Simulation summary

Task: estimate the PET-OMat-S (machine-learned potential) result for Zr5VC6 [C2/m] (under biaxial strain of -0.75% in the (001) plane).
Answer: strain energy E_s 1.999 meV/atom and mean in-plane stress σ_∥ (positive = tensile) -3.489 GPa

Task: estimate the MACE-MPA-0 (machine-learned potential) result for CuFeNi4 [Pmmm].
Answer: bulk modulus K 179 GPa

Q: What does DFT-PBEsol give for Mg2ZnCdO4 [P1] (ordered Cm structure)?
A: The E − E(C2/m ordering) is 0.222 meV/atom.

Task: estimate the DFT-r2SCAN result for Cs2NiBr5 [P4/mmm] (remark: doubtful).
Answer: directionally averaged hole effective mass (harmonic mean) 1.240 m₀

Q: What does DFT-PBEsol give for ScPb2TaO6 [P4/mmm]?
A: The calculated electronic band gap is 1.94 eV.

Task: estimate the DFT-r2SCAN result for Mn4P3 [C2/m] (pressure: 6 GPa).
Answer: total magnetic moment per atom 1.36 μ_B/atom

Task: estimate the r2SCAN+D3(BJ) result for γ-SeO2 (sheared by +1.8% between the [001] and [100] axes).
Answer: directionally averaged hole effective mass (harmonic mean) 2.713 m₀, strain energy E_s 0.184 meV/atom and τ 0.199 GPa

Q: What does DFT-PBEsol give for ordered AlAs0.5Sb0.5 [R3m]?
A: The electron effective mass m* is 0.10 m₀.

Q: What does DFT-HSE06 give for K2CuAuCl6 [I4/mmm] (+1.5% biaxial strain in the (001) plane)?
A: The volume per atom is 28.2 Å³ per atom.

Q: What does PET-MAD-S 1.6 (machine-learned potential) give for MgSn2As2 [Cmc21]?
A: The ΔE_f is -0.10 eV per atom.

Task: estimate the TM result for Sn2Pb2SeTe3 [I4/mmm] (remark: doubtful: it includes the strain energy of another functional's geometry).
Answer: ΔE_f -0.35 eV per atom

Q: What does DFT-r2SCAN give for VAg2 [Cmcm] (remark: doubtful: it includes the strain energy of another functional's geometry)?
A: The ΔE_f is 0.29 eV per atom.

Q: What does GLLB-SC give for YAuOS [Cmme] (under biaxial strain of +2% in the (001) plane)?
A: The electron effective mass m* is 0.97 m₀.

Q: What does PET-MAD-S 1.6 (machine-learned potential) give for HfW3N4 [C2/m]?
A: The volume per atom is 10.5 Å³ per atom.

Task: estimate the DFT-r2SCAN result for In6AlN3As4 [R3m].
Answer: average DOS within approximately ±0.4 eV of the Fermi level 0.306 states/eV per atom

Task: estimate the HSE06+D3(BJ) result for C14H4Te12 [P-1].
Answer: calculated electronic band gap 0.65 eV

Task: estimate the DFT (LDA) result for Ba3Au2Zn2P4 [P-3m1] (at 2 GPa).
Answer: calculated electronic band gap 0.00 eV

When unstrained Ta2O5 (Pmmm) is measured, the volume is 12.73 Å³/atom (diffraction).
Q: What does DFT-r2SCAN give for B-Ta2O5 [C2/c] (-4.5% uniaxial strain along [100])?
A: The volume per atom is 11.8 Å³ per atom.

Task: estimate the DFT-r2SCAN result for CdGePAs [I212121].
Answer: lattice parameter a 5.825 angstrom, b 5.908 angstrom, lattice constant c 11.08 angstrom, density 5.067 g/cm^3 and nearest-neighbor distance averaged over all atoms 2.429 angstrom

Experimentally, unstrained VC0.5 (alloy, orthorhombic, Pbcn) has a band gap of 0 eV (a metal, no gap).
Task: estimate the DFT-HSE06 result for CV2 [P-3m1] (-1% biaxial strain in the (11-20) plane).
Answer: calculated electronic band gap 0.00 eV

Task: estimate the SCAN result for Ir4Zn3In3 [P2/m] (remark: doubtful: it includes the strain energy of another functional's geometry).
Answer: ΔE_f -0.07 eV per atom

Task: estimate the DFT-r2SCAN result for PbHg2STe2 [P3m1].
Answer: bulk modulus K 29 GPa

Task: estimate the DFT-r2SCAN result for Rh2Ni4In7Sn [Pm].
Answer: ΔE_f -0.12 eV per atom

Q: What does DFT-r2SCAN give for Ag3PO4 [P-43n]?
A: The calculated electronic band gap is 0.57 eV.